DFT results

[PBE] alpha-Zr (P63/mmc) (remark: without LO-TO splitting): ω_max(Γ) = 151 cm-1
[PET-OMAD-S (machine-learned potential)] Ge5C7 (Pmm2): Hill-averaged shear modulus G_H = 94.81 GPa, Young's modulus E in the Hill approximation = 242.3 GPa
[LDA] hcp Tm (P63/mmc), -1.5% biaxial strain in the (0001) plane: out-of-plane strain normal to (0001) = 0.329 %
[PBE] FePtNi2 (Pmm2): volume per atom = 12.5 Å³ per atom
[LAK] trigonal Se: theoretical min. direct gap = 1.849 eV [observed: smallest direct gap 1.95 eV (at an unstated temperature)]
[LDA] HgZnBr4, sheet: mean in-plane stiffness (2D Young's modulus) = 26.78 N/m
[PBEsol] rock-salt YAs (Fm-3m), at 1.5 GPa: theoretical bandgap = 0.00 eV
[r²SCAN] orthorhombic TiVGe2Si2 (F222): E_f = -0.33 eV atom⁻¹
[PBE] monoclinic ZrSi3Ge4 (Pm): volume per atom = 19.8 Å³ per atom
[r²SCAN] orthorhombic PbVB3O7 (Cmme): maximum site-projected spin moment = 1.870 μB
[optB88-vdW] monoclinic W4SeS7 (Cm), (100) biaxial strain, ε = -3%: theoretical min. direct gap = 1.344 eV
[rev-vdW-DF2] orthorhombic BrF3 (Cmc21) (remark: doubtful): lattice constant a = 5.489 Å, lattice constant b = 7.789 Å [observed: a = 5.315, b = 7.305, c = 6.624 Å (diffraction, on the paper's own axes)]
[GFN1-xTB (tight binding)] rhombohedral Ti4WC5 (R-3m), +1% strain applied along the [0001] axis: strain energy = 1.039 meV atom⁻¹, uniaxial stress σ (positive in tension) = 3.339 GPa
[SevenNet-0 (machine-learned potential)] hexagonal TaVN2 (P-6): E_f = -0.86 eV atom⁻¹
[PW91] NiAs-type TiS, (0001) biaxial strain, ε = +0.75%: mean density of states in a window of roughly ±0.2 eV centred on E_F = 0.607 states/eV per atom, Fermi-surface average of v_F = 2.762 10⁵ m/s
[EAM (force field)] hexagonal TiAl (P-6m2), (0001) biaxial strain, ε = -3%: strain energy = 17.82 meV atom⁻¹, mean in-plane stress σ_∥ (positive = tensile) = -6.001 GPa
[PBEsol] tetragonal PbGe4S5 (I4/mmm), constrained to the PbSn4S5 lattice: theoretical min. direct gap = 0.448 eV
[PBEsol] trigonal MnFeCo (P3m1), +0.8% strain applied along the [11-20] axis: theoretical bandgap = 0.00 eV
[PET-OMat-S+D3(BJ) (machine-learned potential)] monoclinic Cu2H2OS (Pm) (remark: doubtful: it relaxed to a cell whose proportions differ from the given one's by over 8%): volume per atom = 10.7 Å³ per atom
[r2SCAN+D3(BJ)] cubic ZnSc2O4 (Fd-3m), (001) biaxial strain, ε = -2%: strain energy = 7.541 meV atom⁻¹, mean in-plane stress σ_∥ (positive = tensile) = -5.224 GPa
[PET-OMAD-S (machine-learned potential)] orthorhombic Sc2InN3 (Immm), [100], [010] shear strain component = +4.5%: softest optical mode frequency at q = 0 (negative if unstable) = 144.3 cm-1
[r²SCAN] wurtzite ZnO: volume per atom = 11.8 Å³ per atom [observed: volume 11.90 Å³/atom (293 K, diffraction)]
[MACE-MPA-0 (machine-learned potential)] rhombohedral Mg2F3Cl (R3m), P = 2 GPa: volume per atom = 13.2 Å³ per atom
[PBEsol] bcc Fe (Im-3m): mean density of states in a window of roughly ±0.2 eV centred on E_F = 0.946 states/eV per atom, Fermi-surface average of v_F = 4.142 10⁵ m/s, spin polarization near E_F = 45.07 %, Hill-averaged shear modulus G_H = 102.3 GPa, Young's modulus E in the Hill approximation = 266.2 GPa, elastic stiffness constant C11 = 324.1 GPa [observed: shear modulus 82 GPa (polycrystal, electrolytic), Young's modulus 206 GPa (commercially pure), C11 234 GPa (single crystal, 300 K)]